Simulation summary

r2SCAN run on Al1 Ga1 Li2 Te4 in I-4, no. 82 finished: cell volume per atom = 30.1 Å³/atom
r²SCAN+rVV10 run on NaC8 in R3m finished: cell volume per atom = 10.9 Å³/atom
r2SCAN run on Al2 Ba1 Te4 in I422, no. 97 finished: cell volume per atom = 36.1 Å³/atom; vs experiment: Al2 Ba1 Te4 (P4/nbm): volume 34.77 Å³/atom (diffraction)
r2SCAN run on Na3 O4 P1 in Pnma, no. 62 finished: cell volume per atom = 13.7 Å³/atom
r2SCAN run on NaMgHg2 in P4/mmm finished: cell volume per atom = 22.6 Å³/atom
r²SCAN+D4 run on Bi2 O6 U1 in P-3m1, no. 164 finished: cell volume per atom = 13.8 Å³/atom
r2SCAN run on zinc-blende CuCl in F-43m, no. 216 finished: cell volume per atom = 19.2 Å³/atom; vs experiment: volume 19.90 Å³/atom (diffraction)
vdW-DF3-opt2 run on AlOCl in Pmmn finished: cell volume per atom = 14.8 Å³/atom; vs experiment: volume 16.71 Å³/atom (diffraction)
HSE06 run on B1 F6 K2 Na1 in Fm-3m, no. 225 finished: cell volume per atom = 12.1 Å³/atom
r2SCAN run on Se1 Tl1 in R-3m, no. 166 finished: cell volume per atom = 28.0 Å³/atom; vs experiment: Se1 Tl1 (I4/mcm): volume 28.02 Å³/atom (diffraction)
r2SCAN run on VNiSb in P63/mmc finished: cell volume per atom = 15.2 Å³/atom
r2SCAN run on TlCu4Se3 in P4/mmm finished: cell volume per atom = 19.4 Å³/atom
r2SCAN run on Ti3Rh4 in R-3 finished: cell volume per atom = 14.6 Å³/atom
r2SCAN run on C1 La5 Pb3 in P63/mcm, no. 193 finished: cell volume per atom = 31.2 Å³/atom
r²SCAN+rVV10 run on K2SeBr6 in P4/mnc finished: cell volume per atom = 30.7 Å³/atom; vs experiment: K2SeBr6 (Fm-3m): volume 30.91 Å³/atom (diffraction)
PBEsol run on Rh1 Zn2 in Cmcm, no. 63 finished: cell volume per atom = 13.3 Å³/atom